formula; space group; case; theory; remark; result; lab value
cubic VPtSi; F-43m; -; r²SCAN; -; volume per atom 16.3 Å3/atom; -
SnWO5; I4mm; -; PBE; doubtful; mh* (harmonic average over directions) 1.560 mₑ; -
tetragonal LiYVO4; P4/nmm; -; r²SCAN; -; magnetic moment 0.00 μB/atom; -
Pb2FeNbO6; P4/mmm; +2.4% biaxial strain in the (001) plane, other dimensions held; PBE; not the ground state; "mean NN distance 2.159 angstrom; minimum first-shell distance around Pb 2.715 angstrom; largest Pb–ligand distance in the first coordination shell 3.085 angstrom"; -
Ir2Ni2GeSi3; Pm; -; PW91; -; volume per atom 14.1 Å3/atom; -
monoclinic PtPdCo2; C2/m; -; PBE; -; volume per atom 13.6 Å3/atom; -
tetragonal K2SbNbO6; P4/mmm; at 15 GPa; PBEsol; -; "lattice parameter along the a axis 3.892 angstrom; lattice parameter c 7.752 angstrom; ρ_calc 5.499 g/cm^3; mean NN distance 2.102 angstrom; minimum first-shell distance around O 1.937 angstrom; largest O–ligand distance in the first coordination shell 1.946 angstrom"; -
orthorhombic ZrSnHf2Si4O16; Immm; -3.6% biaxial strain in the (001) plane; PET-MAD-S 1.6 (machine-learned potential); -; volume per atom 9.6 Å3/atom; -
InGa3Al2N6; P3m1; +2% biaxial strain in the (11-20) plane; PBEsol; -; "mh* (harmonic average over directions) 0.624 mₑ; ΔE vs. the undeformed cell 10.32 meV/atom; mean in-plane stress (negative in compression) 7.106 GPa"; -
cubic Ba; Im-3m; -; r²SCAN; -; compression modulus 9 GPa; bulk modulus = 9.6 GPa (bcc)
monoclinic ordered Ga0.125Al0.875As; C2/m; -2.25% uniaxial strain along [100]; GFN1-xTB (tight binding); doubtful: it relaxed to a cell whose proportions differ from the given one's by over 8%; "ΔE vs. the undeformed cell 3.103 meV/atom; uniaxial normal stress (compression negative) -3.175 GPa"; -
rhombohedral GeZrN2; R-3m; -; rVV10; -; volume per atom 13.4 Å3/atom; -
MgSnO2; P4mm; -; PBEsol+D3; -; mh* (harmonic average over directions) 1.115 mₑ; -
monoclinic Pb3CGe2; Cm; -; PET-MAD-S 1.6 (machine-learned potential); -; "Voigt–Reuss–Hill shear modulus 21.65 GPa; polycrystalline Young's modulus (Hill) 57.00 GPa"; -
monoclinic ordered Ta0.75Nb0.25C; C2/c; -; MACE-MPA-0 (machine-learned potential); -; "Voigt–Reuss–Hill shear modulus 207.5 GPa; polycrystalline Young's modulus (Hill) 525.0 GPa; largest normal-mode wavenumber at the simulation cell's Brillouin-zone center 681.7 cm⁻¹; total energy with respect to the C2/m configuration with 42% unlike-atom pairs 0.349 meV/atom"; -
trigonal MgGe2ZrO5; P3m1; +1.5% biaxial strain in the (0001) plane, other dimensions held; r²SCAN; doubtful; me* 0.77 mₑ; -
tetragonal MnFe3PdNi3; P4mm; -1% uniaxial strain along [110]; PBE; -; calculated VBM–CBM gap 0.00 eV; -
rhombohedral CoNi2SO6; R3; -; SevenNet-l3i5 (machine-learned potential); -; "Voigt–Reuss–Hill shear modulus 44.03 GPa; polycrystalline Young's modulus (Hill) 116.6 GPa; elastic stiffness constant C11 211.5 GPa; elastic stiffness constant C12 96.04 GPa; elastic stiffness constant C13 44.35 GPa; elastic stiffness constant C33 206.9 GPa"; -
InAlN2; P3m1; on the lattice of GaAlN2; LDA; -; calculated VBM–CBM gap 0.89 eV; Al0.5In0.5N (alloy, wurtzite, P63mc): optical gap = 2.56 eV (film, sputtered on sapphire, degenerate n-type 10^20-10^21 cm-3, Burstein-Moss shifted)
trigonal Al3P2As; P3m1; -; PET-MAD-S 1.6 (machine-learned potential); -; formation energy from the elements -0.69 eV atom⁻¹; -
trigonal HfTe2; P-3m1; -4.5% uniaxial strain along [1-100]; r²SCAN+rVV10; -; "electronic DOS in a window of about ±0.2 eV centered on the Fermi energy 0.196 states/eV per atom; average electron speed at the Fermi level 4.785 10⁵ m/s; ΔE vs. the undeformed cell 16.33 meV/atom; uniaxial normal stress (compression negative) -3.659 GPa"; -
LaMnMg2; P4/mmm; -; PBEsol; -; calculated VBM–CBM gap 0.00 eV; -
monoclinic TiTaVSi6; P2; -1% biaxial strain in the (001) plane; AM05; -; volume per atom 13.2 Å3/atom; -
tetragonal Mg2Pb3Se5; I4/mmm; -1.6% uniaxial strain along [100]; PET-OMat-S (machine-learned potential); -; "ΔE vs. the undeformed cell 1.160 meV/atom; uniaxial normal stress (compression negative) -0.869 GPa"; -
alpha-GeTe; R3m; +1.6% biaxial strain in the (11-20) plane; PET-OMat-S (machine-learned potential); -; "ΔE vs. the undeformed cell 2.408 meV/atom; mean in-plane stress (negative in compression) 0.841 GPa"; -
monoclinic ordered Sn0.5Si0.5O2; P2_1; -1.5% biaxial strain in the (010) plane; PBEsol; -; "ΔE vs. the undeformed cell 1.528 meV/atom; mean in-plane stress (negative in compression) -0.758 GPa"; -
h-BN; -; -; LDA; -; volume per atom 8.6 Å3/atom; volume = 9.04 Å³/atom (diffraction)
monoclinic GeZrO4; P2_1/m; -2% uniaxial strain along [010]; SevenNet-l3i5 (machine-learned potential); -; volume per atom 11.8 Å3/atom; unstrained GeZrO4 (I41/a): volume = 10.41 Å³/atom (diffraction)
tetragonal HfZr2NbO8; P-4m2; -; PBEsol; -; "lattice parameter along the a axis 3.564 angstrom; lattice parameter c 10.21 angstrom; ρ_calc 7.447 g/cm^3; mean NN distance 2.062 angstrom"; -
monoclinic SnSTe; P2_1/m; +2% biaxial strain in the (010) plane; PBE+D3(BJ); -; "largest Sn–ligand distance in the first coordination shell 2.982 angstrom; strain perpendicular to the (010) plane -1.458 %"; -
monoclinic Zn2Sn3O8; C2/m; at 1.5 GPa; PBEsol; -; "largest Sn–ligand distance in the first coordination shell 2.124 angstrom; (V − V0)/V0 -1.195 %"; -
orthorhombic Mn4NiZn5; Cmmm; +2% biaxial strain in the (001) plane; PBEsol; -; magnetic moment 1.12 μB/atom; -